DFT results

TaNb₂CN₂ in Imm2, orthorhombic | DFT (PBE) | volume 11.0 Å³ per atom
Mg₂ZnSi₂ in P2/c, monoclinic | DFT (PBEsol) | volume 18.6 Å³ per atom
AlIn₂F₉ in P3̄m1, trigonal | PET-MAD-S 1.6 (machine-learned potential) | volume 15.5 Å³ per atom
CuPt-ordered In2SbAs in R3m | DFT (PBEsol) | volume 31.4 Å³ per atom
LaCeO2Te in I4mm | DFT (PBE) | volume 22.0 Å³ per atom
Ta2TiC3 in Immm | DFT (PBE) | volume 10.9 Å³ per atom
NiNbO4 in P2/c | DFT (PBEsol) | volume 10.1 Å³ per atom
Ga₂Al₂SbAs₃ in R3m, rhombohedral | DFT (PBE) | volume 25.1 Å³ per atom
zinc-blende SiGe | GFN1-xTB (tight binding) | volume 23.1 Å³ per atom
1T-PtS2 in P-3m1 | rVV10 | volume 19.1 Å³ per atom [experiment: volume 18.26 Å³/atom (diffraction)]
Tc (technetium) in Fm3̄m, cubic | MACE-MPA-0 (machine-learned potential) | volume 14.7 Å³ per atom [experiment: Tc (P63/mmc): volume 14.30 Å³/atom (diffraction)]
ZnCd₃Te₃Se in R3m, rhombohedral | r²SCAN+D3(BJ) | volume 31.3 Å³ per atom
SnSiO₄ in Pnc2, orthorhombic | SevenNet-0+D3(BJ) (machine-learned potential) (remark: doubtful: it relaxed to a cell whose proportions differ from the given one's by over 8%) | volume 10.3 Å³ per atom
Bi₂Sb₂S₃Te₃ in Cm, monoclinic | PET-OMAD-S+D3(BJ) (machine-learned potential) | volume 27.2 Å³ per atom
FeNiF₄ in Cmmm, orthorhombic | PET-OMat-S (machine-learned potential) | volume 12.2 Å³ per atom
GeSi₂C₂Sn in P3m1, trigonal | DFT-LDA | volume 15.0 Å³ per atom